Calculated properties

Q: What does WC give for Aurivillius-phase barium bismuth tantalate (I4/mmm)?
A: The computed minimum vertical band gap is 2.446 eV.

Task: estimate the DFT (PBEsol) result for Cu₃BeO₄ (P4̄3m).
Answer: lowest Γ-point phonon frequency excluding acoustic modes (imaginary reported as negative) 55.43 cm^-1

Q: What does WC give for CoNi2Pd (P4/mmm)?
A: The electronic DOS in a window of about ±0.2 eV centered on the Fermi energy is 1.104 states/eV per atom, the mean Fermi speed is 3.104 10⁵ m/s, the spin polarization near E_F is -64.79 %, the maximum site-projected spin moment is 1.784 μ_B, the magneto-crystalline anisotropy energy per atom (positive values indicate an easy axis) is -0.036 meV atom⁻¹ and the MAE per unit volume (positive for easy-axis anisotropy) is -0.499 MJ/m³.

Q: What does DFT (PBEsol) give for Cu₃Ag₂Co₂ (R3m) (pressurized to 3 GPa) (remark: doubtful)?
A: The electronic DOS in a window of about ±0.2 eV centered on the Fermi energy is 0.774 states/eV per atom and the spin polarization near E_F is -60.16 %.

Task: estimate the PET-OMat-S (machine-learned potential) result for TaTi3C2V2 (Pmm2).
Answer: V/N 14.2 Å^3/atom

Q: What does r2SCAN+D3(BJ)-ATM give for Ga₄Se₃S (Cm) (ordered, space group Cm, 44% unlike pairs)?
A: The relative energy vs. the Cm ordering with 39% heteroatomic pairs is -1.394 meV atom⁻¹.

Task: estimate the DFT (PBEsol) result for stannite InMn₂CuSe₄ (+1% uniaxial strain parallel to [110]).
Answer: electron band mass 0.26 mₑ

Q: What does BEEF-vdW give for AgLuS₂ (I4₁md)?
A: The electron band mass is 0.27 mₑ.

Q: What does HSEsol give for ZrNiLa₂O₆ (R3̄) (remark: not the ground state)?
A: The maximum site-projected spin moment is 1.737 μ_B.

Q: What does r2SCAN+rVV10 give for β-lead monoxide (Pbcm) (+2.4% equibiaxial strain in (100))?
A: The V/N is 19.9 Å^3/atom.
Experimentally, unstrained PbO (Pbcm) has a volume of 19.30 Å³/atom (diffraction).

Q: What does AM05 give for AgWSr₂O₆ (C2/m)?
A: The computed electronic band gap is 0.00 eV.

Task: estimate the MACE-MPA-0 (machine-learned potential) result for Ni₅TiSc₄ (P4/mmm).
Answer: lowest Γ-point phonon frequency excluding acoustic modes (imaginary reported as negative) 54.27 cm^-1

Q: What does DFT (PBEsol) give for HgMg2Zn2STe4 (P1) (on the lattice of HgZn2Cd2STe4)?
A: The electron band mass is 0.10 mₑ.

Task: estimate the r2SCAN meta-GGA result for Mn₄VTi (P3̄m1) (in the TiNbMn₄ lattice).
Answer: electronic DOS in a window of about ±0.4 eV centered on the Fermi energy 1.377 states/eV per atom

Q: What does r2SCAN meta-GGA give for CdGaSbS (R3m) (+3% biaxial strain in the (11-20) plane, other dimensions held)?
A: The mean nearest-neighbour distance is 2.518 Å, the shortest Sb nearest-neighbour distance is 2.655 Å and the longest Sb–X distance (X = first-shell neighbor) is 2.862 Å.

Q: What does HSE06 hybrid DFT give for NiRh7Pd2 (C2) (-0.8% biaxial strain in the (001) plane)?
A: The computed electronic band gap is 0.00 eV.

Q: What does MACE-MPA-0 (machine-learned potential) give for Ru₆AgNi (P2/m)?
A: The ΔH_f is 0.24 eV atom⁻¹.

Task: estimate the PET-OMat-S (machine-learned potential) result for Ge₄RuCo₄Ni (P4/mmm).
Answer: Hill shear modulus 28.16 GPa, modulus of elasticity (Hill average) 79.89 GPa, elastic modulus C11 214.3 GPa, elastic modulus C12 155.9 GPa, elastic modulus C13 123.0 GPa and elastic modulus C33 239.7 GPa

Task: estimate the MS1 result for BiTe (bismuth monotelluride) (Fm3̄m).
Answer: ΔH_f -0.06 eV atom⁻¹
As measured, BiTe (P-3m1) has a formation enthalpy of -34 kJ/mol (298 K, EMF of concentration cells).

Task: estimate the BLYP result for SnZnCu₂O₄ (P1̄) (atomic ordering with P1̄ symmetry) (remark: doubtful).
Answer: harmonic mean of the directional hole effective masses 1.629 mₑ

Q: What does r2SCAN meta-GGA give for Al₆CoRh₅ (Cmmm)?
A: The electronic DOS in a window of about ±0.4 eV centered on the Fermi energy is 0.328 states/eV per atom, the Hill shear modulus is 116.8 GPa, the modulus of elasticity (Hill average) is 295.8 GPa, the ν_H is 0.267, the longitudinal sound velocity v_l (polycrystalline) is 6.824 km/s and the isotropic aggregate V_S is 3.850 km/s.

Task: estimate the PET-MAD-S 1.6 (machine-learned potential) result for TiHfP (P6̄2m) (-0.5% uniaxial strain parallel to [112̄0]).
Answer: V/N 16.0 Å^3/atom

Q: What does HISS give for OsN3O3Br (P63mc)?
A: The computed minimum vertical band gap is 2.461 eV.

Q: What does r2SCAN meta-GGA give for NbRb₃O₈ (I4̄2m) (in the K₃NbO₈ lattice)?
A: The lowest Γ-point phonon frequency excluding acoustic modes (imaginary reported as negative) is 55.49 cm^-1, the mean electronic dielectric constant ε_∞ is 2.851, the long-wavelength refractive index n_∞ averaged over polarisation directions is 1.688 and the birefringence (n_e − n_o) is 0.010.